| Formula | Symmetry | Case | experimental value | Functional | Remark | Result |
|---|---|---|---|---|---|---|
| HfZr2MoN4 | P3m1, no. 156 | - | - | PET-OMat-S (machine-learned potential) | - | elastic constant C44 97.07 GPa; Poisson's ratio (Hill) 0.303; polycrystalline longitudinal sound velocity 6.538 km/s; vt (polycrystal) 3.478 km/s; Debye temperature derived from elastic moduli 513.4 K |
| ordered Sn0.5Si0.5O2 | Pnc2, no. 30 | - | - | DD-PBE0 | - | calculated band gap 5.33 eV |
| K2CaPbBr6 | R3, no. 146 | - | - | DFT-LDA | - | calculated lowest direct band-gap energy E_dir 3.691 eV |
| HfZrPtS6 | P3m1 | +2.25% biaxial strain in the (0001) plane, other dimensions held | - | rVV10 | without LO-TO splitting | maximum zone-center phonon frequency (no LO-TO splitting) 318 cm⁻¹ |
| In2AlGaS4 | Cm, no. 8 | under biaxial strain of -0.5% in the (010) plane | - | r2SCAN meta-GGA | - | static dielectric constant κ 26.1 |
| Ta3Nb3MoW2Mn3 | Imm2 | - | - | r2SCAN meta-GGA | - | volume per atom 15.6 Å^3/atom |
| Sc2SnSe4 | C2/m, no. 12 | - | - | optB88-vdW | - | volume per atom 27.1 Å^3/atom |
| Sr2HfO4 | Pbam, no. 55 | under biaxial strain of +1.5% in the (001) plane | - | vdW-DF-cx | - | calculated band gap 3.49 eV |
| cristobalite-type BPO4 | I-4 | at 4 GPa | - | r2SCAN meta-GGA | - | elastic constant C33 200.8 GPa; elastic constant C44 81.01 GPa; Poisson's ratio (Hill) 0.161; polycrystalline longitudinal sound velocity 7.599 km/s; vt (polycrystal) 4.830 km/s; Debye temperature derived from elastic moduli 736.4 K |
| Au | - | under biaxial strain of +3% in the (111) plane | unstrained Au (Fm-3m): volume = 16.88 Å³/atom (293 K, diffraction) | r²SCAN+rVV10 | - | volume per atom 17.7 Å^3/atom |
| ZnSe | P42/mnm | - | ZnSe (cubic, F-43m): density = 5.3 g/cm³ | r2SCAN meta-GGA | - | D_calc 5.014 g/cc; ⟨dNN⟩ 2.428 angstrom; length of lattice vector a 6.889 angstrom; cell length c 4.029 angstrom; average distance from Zn to its 4 nearest neighbors 2.458 angstrom |
| Rb2NaInI4 | P2/m, no. 10 | under biaxial strain of +1.5% in the (100) plane, other dimensions fixed | - | r2SCAN meta-GGA | without LO-TO splitting | maximum zone-center phonon frequency (no LO-TO splitting) 107 cm⁻¹ |
| Hf2N2S | P-3m1, no. 164 | - | - | HSE06 hybrid DFT | - | calculated band gap 1.46 eV |
| 2H-NbS2 | P6_3/mmc, no. 194 | +2% [11-20] uniaxial strain | unstrained NbS2 (3-layer polytype, R3m): highest zone-centre phonon = 450 cm⁻¹ (Raman spectroscopy) | rVV10 | without LO-TO splitting | maximum zone-center phonon frequency (no LO-TO splitting) 379 cm⁻¹ |
| Mg2Zn3HgO6 | C2, no. 5 | - | - | HSE06 hybrid DFT | - | ΔEf -1.58 eV/atom |
| Sc2GaN3 | P-3m1, no. 164 | under biaxial strain of -1% in the (0001) plane | - | r2SCAN meta-GGA | - | calculated band gap 1.18 eV |
| Pt2Ni4Al3Ge3 | I4/mmm, no. 139 | - | - | r²SCAN+rVV10 | - | volume per atom 12.9 Å^3/atom |
| rutile GeO2 | P4_2/mnm, no. 136 | [001], [110] shear strain component = +1.5% | - | HSE06 hybrid DFT | - | wavenumber of the lowest-lying optical phonon at the Brillouin zone centre (negative if imaginary) 173.3 cm⁻¹ |
| BaSrMgAs2 | Cmc21 | - | - | HSE06 hybrid DFT | - | calculated lowest direct band-gap energy E_dir 1.764 eV |
| LiZn2GaMg | I-4m2 | - | - | r2SCAN meta-GGA | - | volume per atom 18.9 Å^3/atom |
| LiSc2NbO6 | R3 | +3% biaxial strain in the (0001) plane | - | HSE06 hybrid DFT | - | calculated lowest direct band-gap energy E_dir 5.401 eV; strain energy per atom 20.55 meV/atom; average of the two in-plane principal stresses (tension taken as positive) 9.171 GPa |
| LiO2Cl | Cmcm, no. 63 | - | - | rev-vdW-DF2 | - | calculated band gap 2.02 eV |
| In2GaAs2P | Cm, no. 8 | - | - | DFT (PBEsol) | - | isotropic shear modulus μ (Hill approximation) 32.97 GPa; polycrystalline Young's modulus (Hill) 84.20 GPa; Poisson's ratio (Hill) 0.277; theoretical Vickers hardness (Hv, empirical model) 4.978 GPa; polycrystalline longitudinal sound velocity 4.511 km/s; vt (polycrystal) 2.505 km/s |
| HfSc3Ga4Sb4 | I4mm, no. 107 | - | - | r²SCAN-L | - | ΔEf -0.48 eV/atom |
| CrMoPd8 | P4/m, no. 83 | - | - | BEEF-vdW | not the ground state | magnetization M 0.32 μB per atom |
| Al2BP3 | I-4m2, no. 119 | - | - | DFT (PBEsol) | - | volume per atom 17.2 Å^3/atom |
| K2ZnTe2 | Ibam, no. 72 | - | - | vdW-DF2 | - | wavenumber of the lowest-lying optical phonon at the Brillouin zone centre (negative if imaginary) 47.85 cm⁻¹ |
| ZrMo3S4Se2Te2 | P1 | - | - | r²SCAN+D3(BJ) | - | average distance from Zr to its 6 nearest neighbors 2.617 angstrom |
| HfPd2Cu | P4/mmm, no. 123 | - | - | BEEF-vdW | - | DOS within ~0.2 eV of EF 0.930 states/eV per atom; average vF 2.595 10⁵ m/s |
| NaLi2BrI2 | I4/mmm, no. 139 | under 1 GPa | - | r²SCAN+D3(BJ) | - | calculated band gap 5.06 eV |
| Cu2HgSiSTe3 | Cm, no. 8 | - | - | DFT (PBEsol) | - | volume per atom 25.0 Å^3/atom |
| Mg3Cu4Al | P4/mmm, no. 123 | - | - | PET-OMat-S (machine-learned potential) | - | compression modulus 78 GPa |